Simulation summary

* Au4 Cs1 Rb3 (#166): r²SCAN mean atomic volume 35.6 A^3/atom
* Pt1 S7 Sn2 Te1 V1 (#8): PBEsol mean atomic volume 22.6 A^3/atom
* Ba1 Ca1 Cd4 Sr2 (#6): PET-OMat-S (machine-learned potential) (remark: doubtful: it relaxed to a cell whose proportions differ from the given one's by over 8%) mean atomic volume 37.0 A^3/atom
* Sc5Ga2N7 (C2/m): MACE-MPA-0 (machine-learned potential) mean atomic volume 11.0 A^3/atom
* C1 Co1 Fe1 Mn1 Sc1 (#47): r²SCAN (remark: doubtful) mean atomic volume 11.6 A^3/atom
* Ba1 O6 Sr1 Ti2 (#225): SevenNet-l3i5 (machine-learned potential) mean atomic volume 12.7 A^3/atom
* In3 S4 (#227): PET-MAD-S 1.6 (machine-learned potential) mean atomic volume 24.1 A^3/atom [measured: volume = 22.02 Å³/atom (diffraction)]
* Ir7 Rh2 (#162): r2SCAN+SOC mean atomic volume 14.1 A^3/atom
* Ag2 Mg1 Sn1 Te4 (#121): PBEsol mean atomic volume 32.7 A^3/atom
* Al2 Ge1 O5 (#58): PBEsol mean atomic volume 11.4 A^3/atom
* Ag2 Ba1 S4 V1 (#23): PET-OMat-S (machine-learned potential) mean atomic volume 24.1 A^3/atom
* Pt3AuPd2Cu6 (I4mm): EAM (force field) (remark: doubtful: it relaxed to a cell whose proportions differ from the given one's by over 8%) mean atomic volume 13.2 A^3/atom
* As1 In2 Sb1 (#26): N12 mean atomic volume 31.3 A^3/atom
* Ca2Pd2Al4SiGe (Amm2): LAK mean atomic volume 19.0 A^3/atom
* Ca1 Ge1 O6 Se1 (#149): r²SCAN mean atomic volume 11.6 A^3/atom
* In6NP4As (R3): PET-OMAD-S (machine-learned potential) mean atomic volume 23.8 A^3/atom
* Br5 K2 Sb1 (#5): PET-OMAD-S (machine-learned potential) mean atomic volume 41.4 A^3/atom
* Cd3 Ge2 La8 Mg3 (#139): PET-OMAD-S (machine-learned potential) mean atomic volume 28.1 A^3/atom
* Au2 Ca4 Ge1 (#166): r²SCAN mean atomic volume 26.6 A^3/atom
* Sc2BiSe (R-3m): PBEsol mean atomic volume 22.7 A^3/atom
* Mo3 S2 Se2 Te2 (#8): r2SCAN+rVV10 mean atomic volume 21.3 A^3/atom
* Ag1 Cu1 Se2 Si1 Te2 Zn1 (#5): HSEsol mean atomic volume 24.7 A^3/atom
* Ga2 In1 P3 (#5): MACE-MPA-0 (machine-learned potential) mean atomic volume 22.8 A^3/atom
* Ba1 H1 Mg1 P1 (#156): PBEsol mean atomic volume 20.2 A^3/atom
* Ru3 Ta1 Ti2 (#65): CHGNet 0.3.0 (machine-learned potential) mean atomic volume 15.2 A^3/atom
* Ba2Au2Sn (Immm): PBEsol mean atomic volume 29.1 A^3/atom
* Cs3 Na1 Te4 (#71): PBEsol mean atomic volume 47.2 A^3/atom
* Pd7 Sc3 (#12): PBEsol mean atomic volume 15.7 A^3/atom
* Cd2Mg3ZnO6 (Cm): MACE-MPA-0 (machine-learned potential) mean atomic volume 13.5 A^3/atom
* Al1 Fe1 Ga4 (#140): vdW-DF2 mean atomic volume 18.0 A^3/atom
* As3 Bi1 F4 Sr4 Zn4 (#107): SevenNet-0 (machine-learned potential) mean atomic volume 20.7 A^3/atom
* Se6 Ti1 Zr2 (#162): vdW-DF3-opt2 mean atomic volume 23.8 A^3/atom